Calculated properties

When Au₅Ga (space group R32, No. 155) (biaxially strained by +1% in the (112̄0) plane) is calculated with MACE-MPA-0 (machine-learned potential), the energy relative to the unstrained structure is 0.292 meV atom⁻¹ and the average of the two in-plane principal stresses (tension taken as positive) is 0.260 GPa. We ran DFT (PBE) on KLaZr₂O₆ (space group P4/mmm, No. 123) (at 10 gigapascals) and found that its calculated direct band gap is 3.284 eV. We ran r2SCAN+rVV10 on NbMoS₂Se₂ (space group P3m1, No. 156) (at the lattice parameters of TiMoS₂Se₂) and found that its density of electronic states g(E) within roughly 0.2 eV on either side of the Fermi level is 0.447 states/eV per atom. When TiGeO4 (space group P-4m2) (on the lattice of HfGeO4) is calculated with GW (G₀W₀@PBE), the calculated band gap is 2.09 eV. When IrCu₂ (space group I4/mmm, No. 139) is calculated with DFT (PBEsol), the density of electronic states g(E) within roughly 0.2 eV on either side of the Fermi level is 0.905 states/eV per atom and the ⟨v_F⟩ is 3.718 10⁵ m/s. When CdBiO₂Cl (space group P2₁/m, No. 11) (ε_[001] = +0.5%, uniaxial) is calculated with PBE+D3 (remark: doubtful), the directionally averaged hole effective mass (harmonic mean) is 1.488 mₑ. When a two-dimensional (2D) nanosheet of Sb₂AsPO₈ is calculated with HSE06@PBE (remark: doubtful), the E_vac − E_VBM is 7.38 eV. We ran DFT (PBEsol) on HfWCN (space group P3m1) (+0.5% uniaxial strain along [0001]) and found that its mean ε_trans is -0.081 %. When GaBP2 (space group P-6m2) is calculated with rVV10, the second-order elastic constant C33 is 23.42 GPa, the second-order elastic constant C44 is 5.59 GPa and the Hill-averaged Poisson ratio is 0.290. When In4TeSeS2 (space group P3m1) (-3% biaxial strain in the (0001) plane) is calculated with PBE+D3(BJ), the energy relative to the unstrained structure is 13.05 meV atom⁻¹ and the average of the two in-plane principal stresses (tension taken as positive) is -2.516 GPa. When BaCu2S2 (space group I4/mmm) (+2% uniaxial strain along [100]) is calculated with RPBE, the energy relative to the unstrained structure is 2.304 meV atom⁻¹ and the uniaxial normal stress (compression negative) is 1.873 GPa. When Ge5S4Se6 (space group P-3m1) (+3.6% biaxial strain in the (0001) plane) is calculated with vdW-DF-C09, the density of electronic states g(E) within roughly 0.4 eV on either side of the Fermi level is 0.336 states/eV per atom, the energy relative to the unstrained structure is 16.09 meV atom⁻¹ and the average of the two in-plane principal stresses (tension taken as positive) is 2.944 GPa. When TiSnO₄ (space group Cmmm, No. 65) is calculated with SevenNet-l3i5 (machine-learned potential), the frequency of the lowest Γ-point optical mode (negative values denote imaginary frequencies) is -96.72 cm⁻¹. We ran PET-OMat-S (machine-learned potential) on TiAg (space group P4/nmm, No. 129) and found that its mean atomic volume is 17.2 Å^3/atom. When TiAg (P4/mmm) is measured, the volume is 17.17 Å³/atom (diffraction). When Ag2AlGaSe4 (space group I-4) is calculated with DFT (LDA), the calculated direct band gap is 0.568 eV. When Cs₂FeAs₂O₇ (space group Cc, No. 9) is calculated with PBE+U, the maximum site-projected spin moment is 3.730 Bohr magnetons.